intermetallic LaBe [No. 194]; DFT-r2SCAN; enthalpy of formation 0.01 eV/atom
lead indium selenide (PbIn2Se4) [No. 66]; r2SCAN+rVV10; enthalpy of formation -0.66 eV/atom
PdV2S6 [C2/m]; r2SCAN+rVV10; enthalpy of formation -0.75 eV/atom
SiCN [No. 60]; r2SCAN+rVV10; enthalpy of formation -0.55 eV/atom
LaPO4 [P6422]; DFT-r2SCAN; enthalpy of formation -3.26 eV/atom; vs experiment: LaPO4 (P21/c): formation enthalpy = -1994 kJ/mol, or -3.445 eV/atom (powder, 298 K, oxide melt solution calorimetry)
RbTlS2 [I4/mcm]; r2SCAN+rVV10; enthalpy of formation -0.80 eV/atom
barium orthotitanate [No. 63]; DFT-r2SCAN; enthalpy of formation -3.27 eV/atom; vs experiment: Ba2TiO4 (P21/c): formation enthalpy = -2243 kJ/mol
cesium silver sulfide (CsAg3S2) [No. 12]; r2SCAN+rVV10; enthalpy of formation -0.51 eV/atom
KMgCl3 [Pm-3m]; r2SCAN+rVV10; enthalpy of formation -2.27 eV/atom
HgSbS3 [No. 2]; r2SCAN+rVV10; enthalpy of formation -0.20 eV/atom
radium palladium phosphide (RaPd5P3) [No. 63]; DFT-r2SCAN; enthalpy of formation -0.69 eV/atom
PbMgZn2Te4 [R3m]; DFT-r2SCAN; enthalpy of formation -0.64 eV/atom
intermetallic LuZrTcZn [No. 99]; r2SCAN+rVV10; enthalpy of formation -0.35 eV/atom
intermetallic VW4 [No. 87]; DFT-r2SCAN; enthalpy of formation -0.08 eV/atom
intermetallic Ti4Ir3Al [No. 229]; DFT-PBE; enthalpy of formation -0.65 eV/atom
Sr2YH7 [Imm2]; r2SCAN+rVV10; enthalpy of formation -0.67 eV/atom